{"compound": "aluminum chloride (AlCl3)", "space_group": "C2/m", "system": "aluminum-site zinc (ZnAl), biaxial ε∥ = -1.5% on (001), 25% Zn", "method": "PBE+D3(BJ)", "theoretical widest gap near the Fermi level [eV]": 4.856, "theoretical gap between filled and empty levels [eV]": 0.000}
{"compound": "W2Mo2S5Se3", "space_group": "P3m1", "method": "DFT-LDA", "theoretical widest gap near the Fermi level [eV]": 0.323, "theoretical gap between filled and empty levels [eV]": 0.323}
{"compound": "GaAlB2N4", "space_group": "P3m1", "method": "DFT (PBE)", "theoretical widest gap near the Fermi level [eV]": 3.652, "theoretical gap between filled and empty levels [eV]": 3.652}
{"compound": "In2GaAlO6", "space_group": "P-6m2", "method": "r2SCAN0", "theoretical widest gap near the Fermi level [eV]": 4.359, "theoretical gap between filled and empty levels [eV]": 4.359}
{"compound": "Cd3SSe2", "space_group": "P3m1", "system": "neutral selenium monovacancy (VSe) (site 4 of 4), 36 atoms/cell", "method": "HSE06@PBE", "remark": "doubtful", "theoretical widest gap near the Fermi level [eV]": 1.681}
{"compound": "Mg3HgSTe3", "space_group": "P3m1", "method": "HSE06@PBE", "theoretical widest gap near the Fermi level [eV]": 1.373, "theoretical gap between filled and empty levels [eV]": 1.373}
{"compound": "Ga2Al2GeO8", "space_group": "C2/m", "system": "neutral O vacancy (next to 2 Al and 1 Ge), 39-atom cell", "method": "HSE06@PBE", "theoretical widest gap near the Fermi level [eV]": 3.429, "theoretical gap between filled and empty levels [eV]": 3.429}
{"compound": "strontium fluoride (SrF2)", "space_group": "Pnma", "system": "fluorine-site oxygen (OF) (3-fold site), substitution level 1/16", "method": "PBE0@PBE", "remark": "doubtful", "theoretical widest gap near the Fermi level [eV]": 4.478}
{"compound": "cubic cadmium telluride", "method": "DFT (PBEsol)", "theoretical widest gap near the Fermi level [eV]": 0.651, "theoretical gap between filled and empty levels [eV]": 0.651, "measured": "band gap 1.5 eV (bulk)"}
{"compound": "Ba4Zr3SnO12", "space_group": "P4/mmm", "system": "neutral zirconium monovacancy (VZr) (site 1 of 2), 40 atoms/cell", "method": "hybrid DFT (HSE06)", "theoretical widest gap near the Fermi level [eV]": 2.299, "theoretical gap between filled and empty levels [eV]": 0.000, "net spin moment of the cell [μB]": 4, "largest spin moment on one atom [μB]": 0.636}
{"compound": "HfGeSi4N8", "space_group": "Pm", "system": "neutral silicon monovacancy (VSi) (site 2 of 4), 42 atoms/cell", "method": "PBE0", "theoretical widest gap near the Fermi level [eV]": 1.831, "theoretical gap between filled and empty levels [eV]": 1.614, "net spin moment of the cell [μB]": 4, "largest spin moment on one atom [μB]": 0.908}
{"compound": "AuCu2I3", "space_group": "P3m1", "method": "HSE03", "theoretical widest gap near the Fermi level [eV]": 1.573, "theoretical gap between filled and empty levels [eV]": 1.573}
{"compound": "WMo3S5Se3", "space_group": "Pm", "method": "HSE06@PBE", "theoretical widest gap near the Fermi level [eV]": 1.229, "theoretical gap between filled and empty levels [eV]": 1.229}
{"compound": "InGaO3", "space_group": "R32", "method": "WC", "theoretical widest gap near the Fermi level [eV]": 1.581, "theoretical gap between filled and empty levels [eV]": 1.581, "measured": "InGaO3 (β-Ga2O3 type, C2/m): band gap 3.3 eV (approximate)"}
{"compound": "2H-lead iodide", "system": "lead-site antimony (SbPb), doped at 1 in 9, biaxially strained by -0.75% in the (0001) plane", "method": "PBE+D3(BJ)", "theoretical widest gap near the Fermi level [eV]": 1.924, "theoretical gap between filled and empty levels [eV]": 0.000, "measured": "undoped PbI2 (P-3m1): band gap 2.32 eV (298 K, direct)"}
{"compound": "Ag2BrI", "space_group": "R3m", "system": "bromine-site chlorine (ClBr), substitution level 1/7", "method": "HSE06@PBE", "theoretical widest gap near the Fermi level [eV]": 2.095, "theoretical gap between filled and empty levels [eV]": 2.095}
{"compound": "WMoSe4", "space_group": "P-3m1", "system": "neutral hydrogen in an interstitial position (H_i), 36 atoms/cell", "method": "PBE+D3(BJ)", "theoretical widest gap near the Fermi level [eV]": 0.487, "theoretical gap between filled and empty levels [eV]": 0.000, "measured": "Mo0.5W0.5Se2 (monolayer, P63/mmc): optical gap 1.63 eV (monolayer, 12 K, photoluminescence)"}
{"compound": "bismuth selenoiodide (BiSeI)", "space_group": "Pnma", "method": "HSE06@PBE", "theoretical widest gap near the Fermi level [eV]": 2.197, "theoretical gap between filled and empty levels [eV]": 2.197, "measured": "optical gap 1.28 eV (optical absorption)"}
{"compound": "SnSi4C5", "space_group": "R3m", "system": "Ge substituting for Si (site 2 of 4), 1 in 12", "method": "hybrid DFT (HSE06)", "remark": "doubtful", "theoretical widest gap near the Fermi level [eV]": 1.755}
{"compound": "spinel CdIn2O4", "space_group": "Fd-3m", "method": "HSE06@PBE", "theoretical widest gap near the Fermi level [eV]": 2.284, "theoretical gap between filled and empty levels [eV]": 2.284}
{"compound": "β-beryllium oxide", "system": "neutral oxygen monovacancy (VO), 32 atoms/cell", "method": "DFT (r2SCAN)", "theoretical widest gap near the Fermi level [eV]": 5.100, "theoretical gap between filled and empty levels [eV]": 5.100, "measured": "undoped BeO (P63mc): band gap 10.6 eV"}
{"compound": "MgCdTe2", "space_group": "P3m1", "system": "magnesium-site bismuth (BiMg), substitution level 1/9", "method": "DFT (PBEsol)", "theoretical widest gap near the Fermi level [eV]": 1.173, "theoretical gap between filled and empty levels [eV]": 0.000}
{"compound": "Ge3Si3N8", "space_group": "R3", "system": "neutral native nitrogen interstitial (N_i), 28 atoms/cell", "method": "DFT (PBEsol)", "theoretical widest gap near the Fermi level [eV]": 1.059, "theoretical gap between filled and empty levels [eV]": 0.435}
{"compound": "TaNbO5", "space_group": "Pm", "method": "DFT (r2SCAN)", "theoretical widest gap near the Fermi level [eV]": 2.260, "theoretical gap between filled and empty levels [eV]": 2.260}
{"compound": "LuNaSSe", "space_group": "I41md", "system": "neutral sulfur on the selenium site (SSe), 32 atoms/cell", "method": "PBE0", "theoretical widest gap near the Fermi level [eV]": 3.568, "theoretical gap between filled and empty levels [eV]": 3.568}
{"compound": "Ge2TiSiN4O2", "space_group": "P1", "system": "nitrogen-site carbon (CN) (site 2 of 4), 12.5% C-doped", "method": "DFT (PBE)", "theoretical widest gap near the Fermi level [eV]": 1.345, "theoretical gap between filled and empty levels [eV]": 0.909}
{"compound": "phenacite-type germanium nitride", "method": "PBEsol0", "theoretical widest gap near the Fermi level [eV]": 4.076, "theoretical gap between filled and empty levels [eV]": 4.076}
{"compound": "antifluorite Li2Se", "space_group": "Fm-3m", "system": "As substituting for Se, 1 in 16", "method": "hybrid DFT (HSE06)", "theoretical widest gap near the Fermi level [eV]": 2.983, "theoretical gap between filled and empty levels [eV]": 0.000, "net spin moment of the cell [μB]": 1, "largest spin moment on one atom [μB]": 0.327}
{"compound": "m-zirconia", "system": "neutral hydrogen in an interstitial position (H_i), 24 atoms/cell", "method": "optB88-vdW", "theoretical widest gap near the Fermi level [eV]": 3.678, "theoretical gap between filled and empty levels [eV]": 0.000, "measured": "undoped ZrO2 (monoclinic, P21/c): band gap 5.83 eV (direct)"}
{"compound": "GeSi9", "space_group": "Cm", "method": "HSE06@PBE", "remark": "doubtful: the k-points may have missed a band edge, or a crossing of bands", "theoretical widest gap near the Fermi level [eV]": 1.235, "theoretical gap between filled and empty levels [eV]": 1.235}
{"compound": "Si2GeN4", "space_group": "P21/m", "method": "HSE06@PBE", "theoretical widest gap near the Fermi level [eV]": 5.302, "theoretical gap between filled and empty levels [eV]": 5.302}
{"compound": "wurtzite silicon carbide", "system": "silicon-site gallium (GaSi), substitution level 1/18", "method": "DFT (PBEsol)", "theoretical widest gap near the Fermi level [eV]": 2.075, "theoretical gap between filled and empty levels [eV]": 0.000, "measured": "undoped SiC (2H, P63mc): band gap 3.2 eV"}